DFT results

Q: What does PBEsol+D3(BJ) give for a 2D sheet of BiSbSe2Te (bilayer, one layer rotated by 180°, Se directly above Se)?
A: The E_vac − E_VBM is 5.28 eV.

Q: What does GGA-PBE give for Be2YNbSiGe [P3m1] (1 + 1 superlattice)?
A: The enthalpy of formation is -0.52 eV/atom.

Task: estimate the HSE03 result for a 2D sheet of SbNbC2 (remark: doubtful).
Answer: EA 5.12 eV

Task: estimate the LDA result for trigonal ordered Cd0.25Zn0.75Se0.25S0.25Te0.5 [P3m1, no. 156] (1/1 superlattice).
Answer: density ρ 5.652 g/cm³, average nearest-neighbor distance 2.472 angstrom, lattice constant a 4.090 angstrom, unit-cell edge length c 13.68 angstrom, mean interatomic distance between selenium and its 4 nearest neighbouring atoms 2.453 angstrom and mean interatomic distance between sulfur and its 4 nearest neighbouring atoms 2.443 angstrom

Q: What does GGA-PBEsol give for trigonal MnFeCo4Ni2 [P3m1, no. 156] (2/2 superlattice)?
A: The V/N is 10.4 Å³ per atom.

Task: estimate the LAK result for monoclinic TaVNb2C2N2 [Pm, no. 6] (2/2 superlattice).
Answer: V/N 10.9 Å³ per atom

Task: estimate the LDA (VWN) result for a 2D sheet of ordered In0.5Ga0.5Se (bilayer, one layer rotated by 180°, Se directly above Se).
Answer: calculated electronic band gap 1.07 eV

Task: estimate the MACE-MPA-0 (machine-learned potential) result for tetragonal rubidium niobate (RbNbO3) [P4mm, no. 99].
Answer: V/N 18.0 Å³ per atom
In experiments on RbNbO3 (P-1), the volume is 17.24 Å³/atom (diffraction).

Task: estimate the PET-OMAD-S (machine-learned potential) result for bct tin [I4/mmm, no. 139].
Answer: V/N 26.2 Å³ per atom
In the lab, Sn (I4/mmm) shows a volume of 29.51 Å³/atom (diffraction).

Q: What does revPBE give for cubic chromium (Cr) [Im-3m, no. 229]?
A: The electronic density of states near the Fermi level (within about 0.4 eV) is 0.722 states/eV per atom, the ħω_p (directional average) is 7.276 eV and the product of resistivity and electron mean free path, averaged over directions is 5.813 10⁻¹⁶ Ω m².

Q: What does HSE give for a sheet of WS2?
A: The calculated electronic band gap is 2.39 eV.

Q: What does LAK give for NiAs-type nickel bismuthide (remark: doubtful: it includes the strain energy of another functional's geometry)?
A: The enthalpy of formation is 0.24 eV/atom.
When NiBi (P63/mmc) is measured, the formation enthalpy is -1.85 kcal/mol, or -0.0401 eV/atom (298 K).